Calculations on neutral hydrogen in an interstitial position (H_{i}) in willemite-II Si3N4 (space group I-43d) (28-atom simulation cell, N-rich chemical potentials) with PBE+D3(BJ) (remark: doubtful: it includes the strain energy of another functional's geometry) yield a defect formation energy of 2.98 eV.
Calculations on neutral tellurium on the antimony site (Te_{Sb}) in a sheet of BiSbSeTe2 (20-atom host supercell) with PBE (remark: doubtful) yield a total magnetic moment per cell of 0.333 Bohr magnetons and a maximum site-projected spin moment of 0.163 Bohr magnetons.
With r2SCAN, we obtain for the (110) surface of TaO2 (space group I41/amd) (4.3 Å film) a surface energy per unit area of 2.33 J/m².
With PBEsol, we obtain for trigonal Zr3CN2 (space group P-3m1) an a of 3.254 Å and a length of lattice vector c of 7.943 Å.
Calculations on the (100) surface of GaAl2P3 (space group Imm2) (5.8 Å film) with PBEsol yield a surface energy per unit area of 1.02 J/m².
With PBE, we obtain for orthorhombic K4BiSbO5 (space group Amm2) an average nearest-neighbor distance around Bi (CN = 2) of 2.077 Å.
Calculations on a neutral H interstitial in HfTi3O8 (space group Pm) (24-atom cell, from the pure elements) with optB86b-vdW (remark: doubtful: it includes the strain energy of another functional's geometry) yield a defect formation energy of 0.98 eV.
Calculations on rhombohedral YTaC2 (space group R-3m) with LDA yield an average DOS within approximately ±0.2 eV of the Fermi level of 0.171 states/eV per atom, a G_Hill of 167.6 GPa, a VRH Young's modulus of 406.7 GPa, an elastic tensor component C11 of 451.6 GPa, an elastic tensor component C12 of 111.4 GPa and an elastic tensor component C13 of 137.7 GPa.
With PBEsol, we obtain for cubic SnPb3Se4 (space group Pm-3m) a V/N of 27.9 Å³/atom.
Calculations on a neutral Lu vacancy in LuAu2In (space group Fm-3m) (32-atom cell, from the pure elements) with PBEsol yield a defect formation energy of 2.97 eV.
Calculations on HfTi2N3 (space group P2/m) with PBE yield an average DOS within approximately ±0.4 eV of the Fermi level of 0.398 states/eV per atom.
With PBEsol, we obtain for an isolated sheet of WS2 a VBM depth below vacuum of 5.74 eV.
With r2SCAN+rVV10, we obtain for the (001) surface of clausthalite (PbSe) (slab thickness = 9.2 Å) a VBM depth below vacuum of 4.54 eV.
Calculations on the (100) surface of Ba3SrBi2 (space group Immm) (8.0 Å film) with PBE yield a vacuum work function of 2.58 eV.
With HSE06, we obtain for lithium on the zinc site (Li_{Zn}) in tetragonal ordered Zn2Sn0.5Si0.5O4 (space group I-4) (substitution level 1/8) a computed maximum bandgap in the neighbourhood of the Fermi energy of 3.232 eV, a computed ε(lowest unoccupied) − ε(highest occupied) of 0.213 eV, a total magnetic moment per cell of 1 Bohr magnetons and a maximum site-projected spin moment of 0.310 Bohr magnetons.
With PBE, we obtain for neutral hydrogen in an interstitial position (H_{i}) in tetragonal ordered Hf0.75Ti0.25O2 (space group I-42m) (24-atom cell, chemical potentials of the pure elements) a defect formation energy of 2.11 eV.
With PBE+D3, we obtain for an isolated sheet of monoclinic MgCaCl4 (space group P2/m) (number of layers: 2) an electron affinity of 2.93 eV.
With PBEsol, we obtain for tantalum on the niobium site (Ta_{Nb}) (next to 1 C and 5 N) in tetragonal Nb3CN2 (space group I4/mmm) (6.67% Ta-doped) (remark: doubtful: the cells may differ in a second way, such as a distortion that only some of them made, so their differences needn't come from the stated change) an a of 3.120 Å, a length of lattice vector c of 13.18 Å, an average bond length at the dopant site (6 nearest neighbors) of 2.151 Å and a relative change in mean atomic volume of 0.158 %.
Calculations on orthorhombic BaAg2TiSe4 (space group I222) with MACE-MPA-0 (machine-learned potential) yield a V/N of 27.6 Å³/atom.
Calculations on a neutral vacant aluminum site (Va_{Al}) (site 2 of 7) in triclinic Al13Os4 (space group P-1) (34-atom simulation cell, Os-rich chemical potentials) with r2SCAN yield a defect formation energy of 0.59 eV.
With PET-OMAD-S+D3(BJ) (machine-learned potential), we obtain for an isolated sheet of monoclinic BiSbTe3 (space group C2/m) (1 ML) a cleaving energy of 0.74 J/m².
With PBE, we obtain for monoclinic W6Mo (space group C2/m) an average DOS within approximately ±0.2 eV of the Fermi level of 0.475 states/eV per atom.
With LDA, we obtain for the tetragonal HfWO4 (101) surface (space group P4/mmm) (slab thickness = 8.6 Å) an average DOS within approximately ±0.2 eV of the Fermi level of 0.541 states/eV per atom.
With r2SCAN+D3(BJ), we obtain for Hf3SSe5 (space group Cm) an average layer-to-layer distance of 6.172 Å.
With PBE+D3, we obtain for the cotunnite-type CaH2 (100) surface (space group Pnma) (slab thickness = 8.9 Å) (remark: doubtful: it includes the strain energy of another functional's geometry) a surface energy per unit area of 0.77 J/m².
With PBEsol, we obtain for orthorhombic ordered CdZnSn0.5Ge0.5O4 (space group Pmm2) (remark: doubtful) a hole effective mass m_h* harmonically averaged over directions of 2.992 m0.
With PBE+D3, we obtain for the (110) surface of NaBi (space group P4/mmm) (12.0 Å film) a computed E_g of 0.00 eV. In experiments on bulk NaBi (P4/mmm), the band gap is 0 eV (a metal, no gap).
With PET-OMat-S (machine-learned potential), we obtain for Pb2SiGeSn2 (space group P3m1) a K_0 of 37 GPa.
Calculations on the (0001) surface of corundum V2O3 (space group R-3c) (9.5 Å film) with PBEsol yield a surface energy per unit area of 1.86 J/m².
With PBE, we obtain for FePd3 (space group Pmmm) a computed E_g of 0.00 eV. In the lab, FePd3 (Pm-3m) shows a band gap of 0 eV (a metal, no gap).
Calculations on a neutral Si vacancy (site 2 of 2) in GeSi3O8 (space group P-4) (24-atom cell) with LAK yield a total magnetic moment per cell of 4 Bohr magnetons and a maximum site-projected spin moment of 0.757 Bohr magnetons.
Calculations on FeB-type LaSi with vdW-DF-cx (remark: doubtful: it includes the strain energy of another functional's geometry) yield a formation energy from the elements of -0.79 eV per atom. In experiments on LaSi (Pnma), the formation enthalpy is -130 kJ/mol (298 K).